First-principles data

Q: What does GFN1-xTB (tight binding) give for AlGaIn2P4 (Pm) (under uniaxial strain of -3% in the [010] direction)?
A: The strain energy is 5.996 meV per atom and the axial stress under uniaxial loading (tensile positive) is -2.735 GPa.

Q: What does HSE give for Sn3Ag2Ca (P6/mmm) (fixed BaAg2Sn3 cell) (remark: without LO-TO splitting)?
A: The ω_max(Γ) is 159 1/cm.

Q: What does HISS give for Ru6MoTi (P4/mmm)?
A: The calculated band gap is 0.0 eV.

Task: estimate the r²SCAN result for AlGa2In2As5 (I-4m2).
Answer: crystal density 5.130 g/cm³, mean nearest-neighbor separation 2.502 Å, cell parameter a 4.127 Å, lattice constant c 29.30 Å and mean distance d_avg of the 4 nearest atoms from the As site 2.532 Å

Q: What does r2SCAN+D3(BJ) give for ZnCdBe2Te4 (P3m1)?
A: The harmonic average of the effective mass of holes over crystal directions is 0.376 m₀.

Q: What does r²SCAN give for In2AgLa (R3m) (fixed SrAgIn2 cell)?
A: The calculated band gap is 0.0 eV.

Q: What does r2SCAN+SOC give for Mn2NiPt9 (P-3m1)?
A: The density of states N(E) averaged over approximately E_F ± 0.4 eV is 0.824 states/eV per atom, the maximum spin magnetic moment on a single atom is 3.970 μ_B and the largest orbital moment magnitude on any atom is 0.027 μ_B.

Q: What does r2SCAN+SOC give for Cu3TlSeS (C2/m) (remark: doubtful: it includes the strain energy of another functional's geometry)?
A: The ΔE_f is -0.2 eV per atom.

Task: estimate the r²SCAN result for Cu2YLaSi2 (P-3m1).
Answer: density of states N(E) averaged over approximately E_F ± 0.2 eV 0.329 states/eV per atom, Drude plasma energy ħω_p averaged over directions 2.567 eV, intraband plasma frequency ω_p (E ∥ ab) 2.904 eV, c-axis Drude plasma frequency 1.705 eV, bulk resistivity × MFP, directional mean 34.15 10⁻¹⁶ Ω m² and in-plane ρλ product 28.63 10⁻¹⁶ Ω m²

Q: What does SCAN give for TaYB4 (P6/mmm)?
A: The volume per atom is 10 Å^3/atom.

Q: What does GGA-PBEsol give for Ca2PCl (R-3m)?
A: The harmonic average of the effective mass of holes over crystal directions is 0.692 m₀, the polycrystalline shear modulus in the Voigt-Reuss-Hill approximation is 23.58 GPa, the polycrystalline Young's modulus (Hill) is 58.84 GPa, the elastic constant C11 is 80.94 GPa and the elastic constant C12 is 25.31 GPa.

Q: What does r²SCAN give for ThBaRb2Se4 (P2/m) (remark: doubtful)?
A: The harmonic average of the effective mass of holes over crystal directions is 0.769 m₀.

Task: estimate the GGA-PBEsol result for ordered YSi0.75Ge1.25 (C2).
Answer: density of states N(E) averaged over approximately E_F ± 0.4 eV 0.363 states/eV per atom, maximum phonon frequency at Γ (simulation cell) 342.9 1/cm and ΔE_mix vs. I41/amd YSi2 and I41/amd YGe2 21.36 meV per atom

Q: What does GGA-PBEsol give for Y2MgF8 (C2/m)?
A: The calculated E_g (direct) is 7.314 eV.

Q: What does GGA-PBEsol give for Cu4Li2Pt (I4/mmm)?
A: The elastic constant C33 is 149.1 GPa, the elastic constant C44 is 62.21 GPa, the Hill-averaged Poisson ratio is 0.332, the polycrystalline longitudinal elastic wave velocity v_l is 4.419 km s⁻¹, the transverse sound velocity v_t of the polycrystalline aggregate is 2.215 km s⁻¹ and the θ_D^el is 311.8 K.

Task: estimate the r²SCAN result for AlCo2Si (Fm-3m) (biaxially strained by +0.8% in the (110) plane).
Answer: volume per atom 11 Å^3/atom

Task: estimate the GW (G₀W₀@HSE06) result for LiGeP (P3m1).
Answer: calculated E_g (direct) 2.573 eV

Task: estimate the GGA-PBEsol result for Ca6Te2S3Se (C2).
Answer: lowest optical phonon frequency at Γ (imaginary shown as negative) 87.19 1/cm, orientationally averaged electronic relative permittivity ε_r,∞ 5.961 and isotropically averaged refractive index n(λ → ∞) 2.442

Task: estimate the PET-MAD-S 1.6+D3(BJ) (machine-learned potential) result for ordered Sn1.5Si1.5Pb (P3m1) (under biaxial strain of +1% in the (10-10) plane, other dimensions fixed) (remark: without LO-TO splitting).
Answer: ω_max(Γ) 324 1/cm

Q: What does r²SCAN give for MoO3 (P63) (under biaxial strain of +2.4% in the (10-10) plane, other dimensions fixed)?
A: The calculated band gap is 2.6 eV.
Experiment gives unstrained MoO3 (orthorhombic alpha-MoO3, Pnma) a band gap of 3.2 eV.

Task: estimate the PBEsol+D3(BJ) result for BiAg2SbSe4 (P2/m) (remark: doubtful: it includes the strain energy of another functional's geometry).
Answer: ΔE_f -0.2 eV per atom

Task: estimate the LDA result for In2TlCsI4 (P2/m).
Answer: calculated E_g (direct) 1.987 eV

Task: estimate the GGA-PBEsol result for AlAgZr (I4mm).
Answer: incompressibility 116 GPa

Q: What does GGA-PBEsol give for ScKO2 (P4/nmm) (remark: without LO-TO splitting)?
A: The ω_max(Γ) is 769 1/cm.